Simulation summary

TiRu in P4/mmm by PBEsol => ΔE<sub>f</sub> -0.8 eV per atom; vs measured: TiRu (Pm-3m): formation enthalpy = -154 kJ/mol (calorimetry)
Sc3Ir2Ag in Cmmm by r2SCAN => λ<sub>ep</sub> 0.247, electronic mean free path ℓ at room temperature 11.33 nm
V<sub>9</sub>Ti<sub>2</sub>Re in Cmmm by PET-OMat-S (machine-learned potential) => bulk modulus 161 GPa
MgCd4Se5 in I-4 by r2SCAN => V/N 28 Å³ per atom
ZrNbMo4 in P-3m1, on the lattice of WNbMo4 by PBEsol (remark: without LO-TO splitting) => maximum zone-center phonon frequency (no LO-TO splitting) 292 cm⁻¹
Hg<sub>3</sub>S<sub>2</sub>Se in R3m by HSE06 => ΔE<sub>f</sub> -0.3 eV per atom
Mg3Cd3SeTe5 in P3m1 by r2SCAN => V/N 33 Å³ per atom
Rb<sub>2</sub>KAt<sub>3</sub> in P-3m1 by PBEsol => harmonic average of the effective mass of holes over crystal directions 0.834 m0, Hill-averaged shear modulus G<sub>H</sub> 4.81 GPa, Young's modulus (Voigt–Reuss–Hill average) 12.50 GPa, stiffness matrix element C11 16.55 GPa, stiffness matrix element C12 5.72 GPa